DFT-LDA run on TiCl2 (space group Fmm2), sheet, 2 layers finished: ionization potential (IP) = 4.42 eV
HSE06 hybrid DFT run on Ga₃Al₅As₇Sb (space group #8), Sn incorporated on the Ga sublattice (site 2 of 3), substituted fraction x = 1/6 (remark: doubtful) finished: energy of substitution = 1.80 eV
HSEsol run on Ca₃YNi₈ (space group #8), neutral Y-on-Ca antisite (next to 3 Ca, 12 Ni and 1 Y), simulation box of 36 atoms finished: mean density of states in a window of roughly ±0.4 eV centred on EF = 0.532 states/eV per atom
DFT-LDA run on In₃Al₅PAs₇ (space group #160), neutral Al-on-In antisite (site 1 of 3), 48-atom simulation cell, with respect to the elemental phases (remark: doubtful: it includes the strain energy of another functional's geometry) finished: E_f = -0.67 eV
rev-vdW-DF2 run on CdI2-type HfS₂ finished: electron band mass = 0.56 m₀
DFT (PBEsol) run on Ga₅AlP₂As₄ (space group #8) finished: E_f = -0.36 eV/atom
HSE06 hybrid DFT run on Hf₂GaC (space group #160), neutral Hf-on-Ga antisite, 28-atom simulation cell, with respect to the elemental phases (remark: doubtful: it includes the strain energy of another functional's geometry) finished: E_f = 2.37 eV
r2SCAN+rVV10 run on HfTe₅ (space group #8), ultrathin sheet, 3-layer (remark: doubtful) finished: EA = 4.38 eV
HSE06 hybrid DFT run on ZrPd₂Cu, (100)-oriented film, ~8 Å thick ({110} of the parent tetragonal lattice) finished: mean density of states in a window of roughly ±0.2 eV centred on EF = 0.694 states/eV per atom
DFT-LDA run on Ti₄Pd₄Au₃ (space group #139) (remark: doubtful: it includes the strain energy of another functional's geometry) finished: E_f = -0.61 eV/atom
DFT (PBEsol) run on TiMnO₄ (100) (space group #119), 3.7 Å thick film finished: γ_surf = 0.60 J m⁻²
DFT (PBEsol) run on Zn₄SSe₃ (space group #121), neutral Se monovacancy (site 2 of 2), 32-atom simulation cell, with respect to the elemental phases finished: E_f = 3.40 eV
HSE12s run on ZrPd₂Si₂ (010) (space group #36), 16.8 Å thick film (remark: doubtful: it includes the strain energy of another functional's geometry) finished: γ_surf = 1.97 J m⁻²
LAK run on CsYLuBr7 (space group Amm2) finished: electron band mass = 0.94 m₀
r2SCAN meta-GGA run on In₂AlNAs₂ (100) (space group #119), 7.9 Å thick film finished: EA = 4.69 eV
GLLB-SC run on 3R-CuGaO₂ finished: theoretical widest band gap in the vicinity of the Fermi level = 2.093 eV, theoretical highest occupied to lowest unoccupied eigenvalue gap = 2.093 eV; vs experiment: band gap 2.55 eV (powder, optical absorption)
HSE06 hybrid DFT run on BeZnSe2 (space group Pna21), Cl substituting for Se (site 1 of 2), 1 in 16 finished: theoretical widest band gap in the vicinity of the Fermi level = 1.615 eV, theoretical highest occupied to lowest unoccupied eigenvalue gap = 0.701 eV, M_tot per cell = 1 μB, maximum local spin moment = 0.141 μB
HSEsol run on Gd₂Ge₂O₇ (space group #12) finished: magnetization M = 1.27 μB/atom
HSE06 hybrid DFT run on ScNi₄As₂ (001) (space group #136), 9.3 Å thick film (remark: doubtful: it includes the strain energy of another functional's geometry) finished: γ_surf = 1.70 J m⁻²
HSE06 hybrid DFT run on MgLa₃AlS₇ (space group #173), As incorporated on the S sublattice (site 3 of 3), substituted fraction x = 1/14 finished: theoretical widest band gap in the vicinity of the Fermi level = 1.257 eV, theoretical highest occupied to lowest unoccupied eigenvalue gap = 1.216 eV, M_tot per cell = 1 μB, maximum local spin moment = 0.390 μB
r2SCAN+SOC run on CaTaGe (101) (space group #129), 3.6 Å thick film (remark: doubtful: it includes the strain energy of another functional's geometry) finished: γ_surf = 1.67 J m⁻²
r2SCAN+D3(BJ) run on Y₆MoO₁₂ (space group #148) finished: direction-averaged optical dielectric constant = 4.466, static refractive index n(0) averaged over directions = 2.113
PET-MAD-S 1.6 (machine-learned potential) run on Ba₂AlGa₃Se₈ (space group #6) finished: arithmetic mean of the Voigt and Reuss shear moduli = 17.43 GPa, VRH-averaged elastic modulus E = 43.75 GPa, highest zone-center phonon frequency of the computed cell = 395.2 cm⁻¹, BaGa₂Se₄–BaAl₂Se₄ mixing energy (Cccm endmembers as reference) = 0.505 meV atom⁻¹, Poisson's ratio from the Hill-averaged bulk and shear moduli = 0.255, isotropic aggregate VP = 3.384 km/s
HSE03 run on B19 MoRh (space group Pmma), (100) surface, 11.0 Å film finished: work function Φ = 4.61 eV